First-principles data

Task: estimate the r2SCAN result for the triclinic GaMg8Sb7F40 (111) surface [P1, No. 1].
Answer: specific surface energy 0.4 J/m^2

Q: What does r2SCAN give for the monoclinic ordered PbZr0.625Ti0.375O3 (101) surface [Pm, No. 6]?
A: The specific surface energy is 1.0 J/m^2.

Q: What does r2SCAN give for the hexagonal Nb5Si3B (10-10) surface [P63/mcm, No. 193]?
A: The workfunction is 4.6 eV.

Q: What does r2SCAN give for a (100) slab of sinhalite (AlMgBO4)?
A: The valence band maximum below the vacuum level is 5.1 eV.

Q: What does HSE06 give for triclinic In8CdBi8Sr7Ba8O48 [P1, No. 1]?
A: The crystal density is 7.42 g/cm^3 and the decomposition energy ΔEd (compound minus competing phases) is 18 meV/atom.

Q: What does r2SCAN give for CdAl4Sb4S [Imm2]?
A: The magnetization M is 0.0 μB per atom.

Q: What does r²SCAN (on a learned potential's structures, which DFT didn't relax again where its forces were small, with any size correction from that potential's own relaxations) give for breyite (CaSiO3) [P-1] (remark: here with no correction for the supercell's size)?
A: The Em (H_i, 3D) is 0.863 eV.

Task: estimate the r2SCAN result for hexagonal Ni2CaSi [P63/mmc, No. 194].
Answer: B0 89 GPa

Q: What does r2SCAN give for the hexagonal Ni2ScGe (10-12) surface [P63/mmc, No. 194] (no spin)?
A: The workfunction is 3.9 eV.

Q: What does r2SCAN give for chalcopyrite copper gallium ditelluride [I-42d, No. 122]?
A: The crystal density is 5.91 g/cm^3, the decomposition energy ΔEd (compound minus competing phases) is -36 meV/atom and the cohesive energy is 3.16 eV/atom.
When it is measured, the density is 5.99 g/cm³ (chalcopyrite) and the cohesive energy is 3.239 eV per atom (heat of atomization).

Task: estimate the r²SCAN+rVV10 result for orthorhombic Ca3SbAs [Pmmn, No. 59].
Answer: formation energy per atom -1.3 eV/atom

Q: What does r²SCAN+rVV10 give for monoclinic Sm2C3N6 [C2/m, No. 12]?
A: The volume per atom is 13 Å3/atom.

Q: What does r2SCAN give for the (10-11) surface of CaMg2P2 [P-3m1]?
A: The specific surface energy is 0.7 J/m^2.

Q: What does r2SCAN give for the tetragonal Ga2Cr (110) surface [P4/mmm, No. 123] (remark: perhaps lowered by a distortion)?
A: The specific surface energy is 1.3 J/m^2.

Q: What does r2SCAN give for orthorhombic Ni4Hf3Ge4 [Immm, No. 71]?
A: The crystal elongation from the Wulff construction is 1.01, the equilibrium morphology flatness is 1.17, the relative area of the most exposed facet family in the Wulff construction is 54.1 %, the average surface energy γ_avg of the Wulff particle is 1.78 J/m^2, the 5 nm particle formation energy is -0.476 eV/atom and the equilibrium morphology sphericity is 0.93.

Task: estimate the the study of adsorption in HSE06 (starting from r²SCAN's structures) result for the triclinic Ag2C3Se3 (111) surface [P-1, No. 2].
Answer: E_ads(H) from HSE06 0.208 eV, CO adsorption energy (HSE06) -0.18 eV and atomic hydrogen adsorption energy minus CO adsorption energy with the HSE06 hybrid functional 0.38 eV

Task: estimate the evGW0 from r²SCAN result for cubic trimagnesium dinitride (Mg3N2) [Ia-3, No. 206].
Answer: Eg^dir (evGW₀) 3.44 eV
In experiments on it, the band gap is 2.8 eV.

Q: What does r²SCAN+rVV10 give for CdLu2S4 thiospinel?
A: The formation energy per atom is -1.9 eV/atom.

Task: estimate the HSE06 result for rhombohedral HoRbTe2 [R-3m, No. 166] (remark: 4f levels left out).
Answer: calculated lowest direct bandgap 2.95 eV and calculated fundamental gap including spin–orbit effects 1.66 eV

Task: estimate the r2SCAN result for the hexagonal GaZnNd (0001) surface [P63mc, No. 186].
Answer: specific surface energy 1.3 J/m^2

Task: estimate the r2SCAN result for orthorhombic ZrScGe4 [Amm2, No. 38].
Answer: formation energy per atom -0.6 eV/atom

Task: estimate the HSE06 result for monoclinic Ti7Zr5O24 [Pc, No. 7].
Answer: calculated VBM–CBM gap 4.8 eV

Q: What does r²SCAN+rVV10 give for the orthorhombic La5Ge2C2 (100) surface [Pbam, No. 55]?
A: The specific surface energy is 0.9 J/m^2.

Q: What does DD-RSH-CAM with spin-orbit coupling give for Sr2CaUO6 [P21/c]?
A: The calculated lowest direct band-to-band transition energy minus band gap in DD-RSH-CAM is 0.03 eV.